{"formula": "thortveitite-type In2Ge2O7", "sg": "C2/m, #12", "case": "under an applied pressure of 1.5 GPa", "xc": "PBEsol", "volume [Å³/atom]": 12.9, "measured": "In2Ge2O7 (C2/m) at ambient pressure: volume 12.54 Å³/atom (diffraction)"}
{"formula": "Y2PTe2S", "sg": "P-3m1, #164", "xc": "PET-OMat-S (machine-learned potential)", "volume [Å³/atom]": 24.7}
{"formula": "CoSc3BC3", "sg": "Cm, #8", "case": "[100] axis strained uniaxially by +1.5%", "xc": "LDA", "volume [Å³/atom]": 11.0}
{"formula": "ScLiAs2O7", "sg": "C2, #5", "case": "[100] axis strained uniaxially by -2.4%", "xc": "PET-OMAD-S (machine-learned potential)", "volume [Å³/atom]": 12.5}
{"formula": "AgSrOF", "sg": "P4/nmm, #129", "case": "under an applied pressure of 4 GPa", "xc": "PET-OMat-S (machine-learned potential)", "volume [Å³/atom]": 15.2}
{"formula": "Si3GeSn2", "sg": "Imm2", "case": "+1% biaxial strain in the (001) plane", "xc": "GFN1-xTB (tight binding)", "volume [Å³/atom]": 25.7}
{"formula": "rock-salt BaS", "xc": "PET-OMat-S (machine-learned potential)", "volume [Å³/atom]": 33.7, "measured": "volume 32.58 Å³/atom (diffraction)"}
{"formula": "Co6Nb7 mu phase", "case": "+4.5% equibiaxial strain in (0001)", "xc": "PET-MAD-S 1.6 (machine-learned potential)", "volume [Å³/atom]": 15.0}
{"formula": "FeAgF4", "sg": "Cmmm, #65", "case": "[100] axis strained uniaxially by -1.5%", "xc": "MACE-MPA-0 (machine-learned potential)", "volume [Å³/atom]": 15.3}
{"formula": "MoNb2O6", "sg": "P4_2/mnm, #136", "xc": "r2SCAN", "volume [Å³/atom]": 11.6}
{"formula": "SnMgNi4", "sg": "P-6m2, #187", "case": "under an applied pressure of 10 GPa", "xc": "revPBE", "volume [Å³/atom]": 13.0}
{"formula": "B2 RuTi", "xc": "PET-OMAD-S (machine-learned potential)", "volume [Å³/atom]": 14.1, "measured": "volume 14.47 Å³/atom (diffraction)"}
{"formula": "NiCoMo2P2", "sg": "P-62m, #189", "xc": "PBE", "volume [Å³/atom]": 12.3}
{"formula": "Mo4S3Te5", "sg": "Cm, #8", "case": "[010] axis strained uniaxially by -2.4%", "xc": "rVV10", "volume [Å³/atom]": 23.5}
{"formula": "CdI2-type PtSe2", "xc": "PBE+D3(BJ)", "volume [Å³/atom]": 19.7, "measured": "volume 20.18 Å³/atom (diffraction)"}
{"formula": "Nb3TaSe8", "sg": "Cmmm, #65", "xc": "r2SCAN", "volume [Å³/atom]": 23.4}